{"compound": "TaWSi2C4", "space_group": "P3m1, no. 156", "system": "neutral interstitial Cu atom, 32-atom supercell", "method": "PBE", "largest shift of a host atom [Å]": 0.284}
{"compound": "PdAu4", "space_group": "C2/m, no. 12", "method": "PET-OMat-S (machine-learned potential)", "volume [Å³/atom]": 17}
{"compound": "TaB (tantalum monoboride)", "system": "(110) surface slab, thickness of about 11 Å, with substitution of the outermost Ta by Hf", "method": "LDA", "work function [eV]": 4.0}
{"compound": "hexagonal cadmium telluride(11-20) slab", "system": "4.7 Å thin film", "method": "PBEsol+D3(BJ)", "ionization energy [eV]": 5.6, "experiment": "CdTe (F-43m): ionisation energy = 5.9 eV (photoemission threshold)"}
{"compound": "LiBiO3", "space_group": "R-3c", "system": "(11-20) surface, 8.2 Å film", "method": "PBEsol", "remark": "doubtful: it includes the strain energy of another functional's geometry", "surface energy [J/m2]": 1.2}
{"compound": "SnGeSe4", "space_group": "C2/m, no. 12", "system": "two-dimensional (2D) nanosheet, number of layers: 2", "method": "PBE+D3(BJ)", "cleavage energy [J/m2]": 0.4}
{"compound": "CdMnCl4", "space_group": "C2/m", "system": "sheet, 1 layer", "method": "LDA", "largest spin moment on one atom [μB]": 4.352}
{"compound": "stishovite (silica)", "space_group": "P42/mnm, no. 136", "system": "B on the Si site, substituted fraction x = 1/8", "method": "LDA", "remark": "doubtful: it includes the strain energy of another functional's geometry", "substitution energy [eV]": 5.4}
{"compound": "orthorhombic distrontium germanide(110) slab", "space_group": "Pnma, no. 62", "system": "4.4 Å thin film", "method": "PBE", "calculated band gap [eV]": 0.0}
{"compound": "Al3GaF12", "space_group": "Im-3m, no. 229", "method": "PBEsol", "volume [Å³/atom]": 12}
{"compound": "IrRh5", "system": "(100) surface slab, thickness ≈ 13 Å, indexed as {111} in the underlying cubic cell", "method": "r²SCAN", "work function [eV]": 5.1}
{"compound": "Ge4STe2Se", "system": "two-dimensional (2D) nanosheet", "method": "HSE06", "remark": "doubtful: it includes the strain energy of another functional's geometry", "energy of mixing from Ge4SSe3 and Ge4STe3 as such sheets [meV/atom]": 3.577}
{"compound": "AlAs (aluminum arsenide)", "system": "(110) surface slab, thickness ≈ 10 Å", "method": "rSCAN", "ionization energy [eV]": 5.7}
{"compound": "Mg5Se2Te3(100) slab", "space_group": "C2/m, no. 12", "system": "18.3 Å thin film", "method": "PBEsol+D3", "remark": "doubtful: it includes the strain energy of another functional's geometry", "surface energy [J/m2]": 0.6}
{"compound": "La2Pd2ZnSn", "space_group": "Pc", "system": "neutral Sn vacancy, 24-atom cell", "method": "PBEsol", "mean outward shift of the defect site's first shell of neighbours [Å]": -0.309, "largest shift of a host atom [Å]": 0.653}
{"compound": "AgPS3", "space_group": "C2/m", "system": "(110) surface, 22.6 Å film", "method": "PBE+D3", "remark": "doubtful: it includes the strain energy of another functional's geometry", "surface energy [J/m2]": 0.2}
{"compound": "Sn2PtS2Se4", "space_group": "Cm, no. 8", "system": "two-dimensional (2D) nanosheet, number of layers: 2", "method": "LDA", "remark": "doubtful", "electron affinity [eV]": 5.2}
{"compound": "LiCuO(110) slab", "space_group": "I4/mmm, no. 139", "system": "18.1 Å thin film", "method": "PBE", "electron affinity [eV]": 2.4}
{"compound": "V2O5 (vanadium pentoxide)", "system": "(010) surface slab, thickness of about 12 Å, with substitution of the outermost O by S", "method": "PBE", "electron affinity [eV]": 5.6}
{"compound": "GeSe (germanium selenide)", "system": "two-dimensional (2D) nanosheet", "method": "HSE06@PBE", "calculated band gap [eV]": 1.5}
{"compound": "chalcopyrite CuGaSe2", "space_group": "I-42d", "system": "(110) surface, 7.9 Å film", "method": "PBEsol", "ionization energy [eV]": 5.2}
{"compound": "Al2Cl5F", "space_group": "I4/mmm, no. 139", "method": "PBEsol", "remark": "doubtful", "hole mass (harmonic mean over directions) [m_e]": 0.793}
{"compound": "zabuyelite (Li2CO3)", "space_group": "C2/c", "system": "(001) surface, 11.5 Å film", "method": "PBE", "calculated smallest direct gap [eV]": 5.144, "experiment": "bulk Li2CO3 (C2/c): optical gap = 7.5 eV (roughly, between 7.1 and 7.6 eV by the onset's assumed shape, at 295 K, by reflection electron energy loss spectroscopy)"}
{"compound": "HfTi3Si4", "space_group": "Pm, no. 6", "method": "LDA", "density of states within about 0.4 eV of the Fermi level [states/eV per atom]": 0.385}
{"compound": "GaP (gallium phosphide)", "system": "neutral Ga on the P site, 32-atom supercell", "method": "r²SCAN+D3(BJ)", "remark": "doubtful: the moment doesn't fit the electron count, so bands are partly filled on this k-mesh", "calculated widest gap near the Fermi level [eV]": 1.158, "calculated gap between filled and empty levels [eV]": 0.000, "experiment": "undoped GaP (F-43m): band gap = 2.2 eV"}
{"compound": "TaMoSe4", "space_group": "P-6m2, no. 187", "system": "Cl on the Se site (next to 3 Ta), substituted fraction x = 1/16", "method": "r²SCAN", "density of states within about 0.4 eV of the Fermi level [states/eV per atom]": 0.226}
{"compound": "HfSeTe", "space_group": "Cm, no. 8", "method": "PBE+D3(BJ)", "lattice constant a [Å]": 14.42, "lattice constant b [Å]": 3.782, "lattice constant c [Å]": 13.18, "density [g/cm³]": 7.989, "mean distance to the nearest neighbour [Å]": 2.729, "β of the conventional cell [°]": 117.0}
{"compound": "cubic K2SiF6", "space_group": "Fm-3m", "system": "(110) surface, 5.7 Å film", "method": "PBEsol", "ionization energy [eV]": 8.3}
{"compound": "IrNi3", "space_group": "R-3m, no. 166", "method": "optB88-vdW", "density of states within about 0.2 eV of the Fermi level [states/eV per atom]": 1.808, "mean Fermi velocity [10⁵ m/s]": 2.318, "spin polarisation near the Fermi level [%]": -40.56, "largest spin moment on one atom [μB]": 0.648}
{"compound": "ScHfRu2", "space_group": "P4/mmm", "method": "PBE", "bulk modulus [GPa]": 168}
{"compound": "rutile GeO2", "space_group": "P42/mnm", "system": "(110) surface, 6.3 Å film", "method": "HSE06@PBE", "calculated smallest direct gap [eV]": 3.582, "experiment": "bulk GeO2 (rutile, P42/mnm): band gap = 4.68 eV (10 K, optical absorption)"}
{"compound": "TiTaNbC3", "space_group": "I4mm, no. 107", "system": "neutral C vacancy (next to 1 Nb, 1 Ta and 4 Ti), 30-atom supercell", "method": "PBE", "density of states within about 0.4 eV of the Fermi level [states/eV per atom]": 0.343}